formula	symmetry	case	theory	remark	result	experiment
Hf3NbC2N2	P-6m2	-	DFT-r2SCAN	-	theoretical band gap 0.0 eV	-
SnTi₃	Pm3̄m	-1.6% biaxial strain parallel to (001)	DFT-PBEsol	-	lowest optical phonon at the zone centre (negative if imaginary) 148.6 cm⁻¹	-
ZrRhPdAu	Pmmm	-1.6% uniaxial strain along [010]	PET-MAD-S 1.6 (machine-learned potential)	without LO-TO splitting	top optical phonon 187 cm⁻¹	-
KTaO3	Pm-3m	-	DD-RSH-CAM	-	theoretical band gap 4.6 eV	band gap = 3.4 eV
Cd₂SiS₄	I4̄2m	uniaxial [100] strain of +2%	DFT (LDA)	-	theoretical smallest direct gap 2.409 eV	-
In4AlAs5	I-4m2	-	LAK	-	hole mass (harmonic mean over directions) 0.147 m_e	-
PbSnSe₂	P6₃mc	-	DFT-HSE06	-	theoretical band gap 0.8 eV	-
Pt6In2N	Fm-3m	-	AM05	-	volume 15 Å³ per atom	-
Hf₂Ba₃O₇	I4/mmm	-1.5% biaxial strain parallel to (100)	DFT-r2SCAN	-	volume 15 Å³ per atom	-
InTlNa₂Br₄	P2/m	uniaxial [100] strain of -3%	MACE-MPA-0 (machine-learned potential)	-	energy relative to the unstrained cell 1.282 meV/atom; uniaxial stress, positive in tension -0.401 GPa	-
Ga₃CuSc₂	P3m1	-	DFT-r2SCAN	-	lattice constant a 4.216 Å; lattice constant c 6.697 Å; density 5.841 g/cm³; mean distance to the nearest neighbour 2.597 Å	-
SbInF6	R-3	-	evGW0@PBEsol	-	theoretical smallest direct gap 6.075 eV	-
LaHF2	R3m	-	rVV10	-	lowest optical phonon at the zone centre (negative if imaginary) 178.4 cm⁻¹	-
PtGe₂ (platinum digermanide)	Pnnm	-2% biaxial strain parallel to (001)	DFT-r2SCAN	-	lattice constant a 5.649 Å; lattice constant b 6.107 Å; lattice constant c 3.081 Å; density 10.64 g/cm³; mean distance to the nearest neighbour 2.488 Å; shortest distance from Ge to its first shell of neighbours 2.484 Å	PtGe2 (Pnnm): a = 5.779, b = 6.197, c = 2.914 Å (diffraction, on the paper's own axes)
ZnTe (zinc telluride)	P6₄22	shear strain of +6.75% between the [0001] and [11̄00] directions	bond-order (force field)	doubtful: it relaxed to a cell whose proportions differ from the given one's by over 8%; without LO-TO splitting	top optical phonon 253 cm⁻¹	unstrained ZnTe (zinc blende, F-43m): highest zone-centre phonon = 177 cm⁻¹ (single crystal, 300 K, off-resonance Raman)
LaSiAl	P6₃/mmc	-	rVV10	doubtful	density of states within about 0.2 eV of the Fermi level 0.320 states/eV per atom	-